Computed values

With PBEsol, we obtain for SnCoCa [P4/nmm, tetragonal] an electronic density of states near the Fermi level (within about 0.2 eV) of 0.752 states/eV per atom, a spin polarisation of the electronic states near the Fermi level of 18.56 %, a G_Hill of 29.55 GPa, a Young's modulus (Voigt–Reuss–Hill average) of 75.56 GPa, an elastic tensor component C11 of 111.8 GPa and an elastic tensor component C12 of 25.07 GPa. Calculations on Ti3Ge4Si2 [C222] with PBEsol yield an average volume per atom of 14.9 Å³/atom. Calculations on MgCaSrSe₃ [C2/c, monoclinic] with PBEsol+D3(BJ) yield an average volume per atom of 24.4 Å³/atom. Calculations on Ga₆AgCuSc₄ [Fmm2, orthorhombic] with LDA yield a calculated E_g of 0.00 eV. With MACE-MPA-0 (machine-learned potential), we obtain for ordered Mg₀.₅Zn₀.₅O [P3m1, trigonal] (+3% axial strain in the [0001] direction) an average volume per atom of 12.4 Å³/atom. With AM05, we obtain for In₄ZnCdO₈ [R3m, rhombohedral] (under biaxial strain of -0.8% in the (0001) plane) an E_strained − E_unstrained of 1.264 meV atom⁻¹ and an average in-plane normal stress (+ tensile, − compressive) of -1.883 GPa. Calculations on α-GeTe (under biaxial strain of -1.6% in the (101̄0) plane) with mBEEF yield a calculated E_g of 0.21 eV. Experiment gives unstrained GeTe (distorted rock salt, R3m) a band gap of 0.6 eV. Calculations on CuCd₂Ti₆ [Fmmm, orthorhombic] (+2.25% axial strain in the [010] direction) with PBEsol yield a lowest optical phonon frequency at Γ (imaginary shown as negative) of 88.51 cm^-1. With PET-OMat-S+D3(BJ) (machine-learned potential), we obtain for wolframite-type ScTaO4 [P2/c] (-2% uniaxial strain along [100]) an average volume per atom of 11.7 Å³/atom. With PBEsol, we obtain for Co₃Si [P6₃/mmc, hexagonal] (+2.4% [0001] uniaxial strain, lateral dimensions fixed) an electronic density of states near the Fermi level (within about 0.2 eV) of 1.164 states/eV per atom, an E_strained − E_unstrained of 9.039 meV atom⁻¹ and a uniaxial stress (tension positive) of 11.54 GPa. With BLYP, we obtain for AuAg₂LiNa₂C₆ [C2, monoclinic] an E_f of -0.02 eV/atom. Calculations on AgMg2BO4 [I-42m] with PBEsol yield a lowest optical phonon frequency at Γ (imaginary shown as negative) of 116.5 cm^-1. Calculations on MoBr6 [P-31m] with HSE06+D3(BJ) yield an average volume per atom of 27.6 Å³/atom. With r2SCAN, we obtain for ordered Na₁.₇₅Li₀.₂₅Te [P4̄3m, cubic] a hole conductivity effective mass (directional harmonic mean) of 0.722 m0 and a mixing enthalpy with respect to Fm3̄m Li₂Te and Fm3̄m Na₂Te of 15.22 meV atom⁻¹. With PBE0, we obtain for Rb2PdS2 [Immm] an average volume per atom of 26.6 Å³/atom. With r2SCAN, we obtain for InGaN2 [Pmc21] a lowest optical phonon frequency at Γ (imaginary shown as negative) of 91.76 cm^-1, an average lattice thermal conductivity at 300 K of 71.62 W/m-K and a mean phonon thermal conductivity κ_ph at 300 K, excluding phonon-isotope scattering of 75.34 W/m-K.